Calculated properties

vdW-DF-cx predicts that C16H28CuN2O2 (No. 15) has a highest spin moment of any atom of 0.496 μ_B.
r²SCAN gives FeCuLuBaO5 (No. 99) (+0.75% uniaxial strain along [110]) (remark: not the ground state) a N(E) within ~0.2 eV of EF of 0.112 states/eV per atom, a spin polarization near the Fermi level of 32.17 %, a highest spin moment of any atom of 3.989 μ_B, a total energy per atom referenced to zero strain of 0.548 meV atom⁻¹ and a uniaxial stress (tension positive) of 2.132 GPa.
LDA predicts that InCoZrMg (No. 216) (on the lattice of MgZrIrIn) has a theoretical bandgap of 0.31 eV.
LAK gives Sb6WO12 (No. 148) (remark: doubtful: it includes the strain energy of another functional's geometry) a formation energy of -1.73 eV/atom.
rVV10 predicts that C16H6S6 (No. 15) (at 0.5 GPa) has a CBM effective mass of 2.62 m0.
HSE06 predicts that Pd6Au5Ag (P2/m) has a N(E) within ~0.4 eV of EF of 0.426 states/eV per atom.
PBEsol+SOC predicts that rocksalt YSe has an atomic volume of 23.0 Å³ per atom. In experiments on YSe (Fm-3m), the volume is 23.19 Å³/atom (diffraction).
PBEsol gives Pt3Rh (No. 221) a frequency of the lowest Γ-point optical mode (negative values denote imaginary frequencies) of 132.8 cm⁻¹.
r²SCAN predicts that Al2Ag3La (No. 191) has a formation energy of -0.28 eV/atom.
HSE06 predicts that VCa2O4 (No. 139) has a Hill shear modulus of 86.54 GPa, a modulus of elasticity (Hill average) of 218.0 GPa, a single-crystal elastic constant C11 of 281.6 GPa, a single-crystal elastic constant C12 of 53.24 GPa, a single-crystal elastic constant C13 of 98.26 GPa and a single-crystal elastic constant C33 of 306.9 GPa.
HSE06 predicts that Ti4Sn3SrO12 (No. 38) (-1% uniaxial strain along [010]) has a theoretical bandgap of 2.39 eV.
GFN1-xTB (tight binding) predicts that B4NP2As (No. 156) (at 10 GPa) has an atomic volume of 10.3 Å³ per atom.
MACE-MPA-0 (machine-learned potential) gives Ti3HfSi2C6 (No. 156) (+0.8% uniaxial strain along [11-20]) a total energy per atom referenced to zero strain of 0.351 meV atom⁻¹ and a uniaxial stress (tension positive) of 1.116 GPa.
PET-OMat-S (machine-learned potential) gives Na3Ba3Sb2Bi (No. 189) a bulk modulus B0 of 24 GPa.
AM05 predicts that ZnAu2Nb (No. 225) has a N(E) within ~0.2 eV of EF of 0.622 states/eV per atom and an average Fermi velocity of 4.217 10⁵ m/s.
B3PW91 predicts that ZnNiGe6N6 (No. 225) has a theoretical direct gap Eg,dir of 1.350 eV.
HSE06 gives Ga3Al2As5 (No. 44) a ρ_calc of 4.629 g/cm3, an average nearest-neighbor distance ⟨dNN⟩ of 2.457 Å, a unit cell dimension a of 4.015 Å, a b-axis length of 20.07 Å, a lattice parameter c of 5.677 Å and a mean distance between the aluminum site and the 4 closest atoms of 2.457 Å.
rev-vdW-DF2 predicts that Mo2TaS2Se4 (No. 156) has an atomic volume of 20.6 Å³ per atom.
TM predicts that NiV (No. 123) has a N(E) within ~0.4 eV of EF of 0.939 states/eV per atom.
rev-vdW-DF2 predicts that CO2 (No. 64) has a theoretical direct gap Eg,dir of 6.868 eV.
DD-RSH-CAM predicts that C5H4N2O2 (No. 11) (-3% uniaxial strain along [010]) has a theoretical bandgap of 6.46 eV.
GFN1-xTB (tight binding) predicts that rocksalt VN (No. 225) (at 16 GPa) has an atomic volume of 7.6 Å³ per atom. Measurements on VN (Fm-3m) at ambient pressure find a volume of 8.79 Å³/atom (diffraction).
r²SCAN gives WV6Si (No. 200) a unit cell dimension a of 4.758 Å, a ρ_calc of 7.978 g/cm3 and an average nearest-neighbor distance ⟨dNN⟩ of 2.440 Å.
evGW0@r2SCAN predicts that MnK2Cl4Br2 (No. 139) (+2.4% uniaxial strain along [001], other dimensions held) has a theoretical bandgap of 3.31 eV.
MACE-MPA-0 (machine-learned potential) gives URe2 (Cmcm) (+3% biaxial strain in the (001) plane, other dimensions held) a total energy per atom referenced to zero strain of 49.45 meV atom⁻¹ and a ⟨σ∥⟩ (tension positive) of 13.44 GPa.
PBEsol gives CoTlAgCl4 (No. 82) (spins up-up-down) (remark: doubtful) a theoretical bandgap of 0.66 eV.
PBEsol predicts that U3As4 (I-43d) has a N(E) within ~0.4 eV of EF of 2.102 states/eV per atom, a spin polarization near the Fermi level of 74.81 % and a highest spin moment of any atom of 1.716 μ_B. In experiments on it, the ordered moment is 1.71 μB (Th3P4 type, for U).
PBEsol gives PtCo4Nb (No. 216) (+1.5% biaxial strain in the (001) plane) a ρ_calc of 11.88 g/cm3, an average nearest-neighbor distance ⟨dNN⟩ of 2.456 Å, a min. Co–1NN distance of 2.325 Å, a maximum first-shell bond length around cobalt of 2.383 Å and a relative change in the (001) interplanar spacing of -1.277 %.
PBEsol gives Ga2AlPAs2 (Imm2) (-2% biaxial strain in the (010) plane) (remark: doubtful) an εs of 13.2.
HSE06 predicts that InGaAl4Sb4As2 (Cm) has a unit cell dimension a of 22.31 Å, a b-axis length of 4.285 Å, a lattice parameter c of 7.444 Å, a ρ_calc of 4.600 g/cm3, an average nearest-neighbor distance ⟨dNN⟩ of 2.572 Å and an angle between the a and c axes of the conventional cell of 109.5 °.
r2SCAN+D3(BJ) predicts that Hf3TeS5 (P31m) has a formation energy of -1.73 eV/atom.
TASK gives TaNiSr2O6 (No. 225) a theoretical bandgap of 0.00 eV.